| formula | space group | case | functional | remark | result | measured |
|---|---|---|---|---|---|---|
| Na$_{3}$LiCl$_{4}$ | Pm$\bar{3}$m | - | PET-MAD-S 1.6+D3(BJ) (machine-learned potential) | - | mean atomic volume 20.3 Å³ per atom | - |
| In$_{2}$GaAs$_{3}$ | Imm2 | - | PET-OMat-S (machine-learned potential) | - | mean atomic volume 27.6 Å³ per atom | - |
| TaWSi4 | Cmmm | neutral Ta-on-W antisite, 36-atom cell, from the pure elements | r2SCAN+SOC | doubtful: it includes the strain energy of another functional's geometry | formation energy E$_{f}$ -0.32 eV | - |
| TaRuO$_{4}$ | Pmmm | - | r²SCAN | - | density 8.512 g/cm3; nearest-neighbor distance averaged over all atoms 1.979 Å; cell length a 3.110 Å; lattice constant b 6.567 Å; cell length c 6.610 Å; avg. distance from Ru to its 6 NNs 2.037 Å | - |
| SnSb$_{2}$Se$_{2}$Te$_{2}$ | R3m | indium incorporated on the tin sublattice, 1 in 4 | rVV10 | - | substitution energy 0.16 eV | - |
| Cs2ZrPAs | Immm | - | GGA-PBE | - | computed band gap 0.00 eV | - |
| Hf$_{4}$ZrN$_{5}$ | I4/mmm | - | LDA | - | DOS near E$_{F}$ (about ±0.4 eV) 0.293 states/eV per atom | - |
| rhombohedral Bi$_{2}$Se$_{3}$ | - | 2D form, 3 layers | PBEsol+D3 | - | computed band gap 0.45 eV | Bi2Se3 (tetradymite-type layered, R-3m): optical gap = 0.52 eV (few layers, film, 6 layers, optical absorption) |
| HfSe$_{2}$ | - | phosphorus incorporated on the selenium sublattice in a sheet, under -0.8% of biaxial strain in its plane, 7.14% P | HSE | doubtful: differences from other cells or methods may come from unequal k-meshes, smearings or other settings | net spin magnetic moment per cell 0.000 μ_B; largest on-site spin moment 0.000 μ_B | - |
| wurtzite AlAs | P63mc | (10-10) surface, 10.4 Å film | GGA-PBE | - | γ$_{surf}$ 0.62 J/m² | - |
| NbMoS$_{4}$ | P$\bar{6}$m2 | bismuth incorporated on the molybdenum sublattice, 1 in 4 | LDA | doubtful | DOS near E$_{F}$ (about ±0.4 eV) 0.524 states/eV per atom | - |
| PtCu | - | slab cut parallel to the (11$\bar{2}$0) plane, about 10 Å thick ({110} on the underlying cubic axes), with Co for the outermost Cu | RPBE | - | workfunction 4.48 eV | - |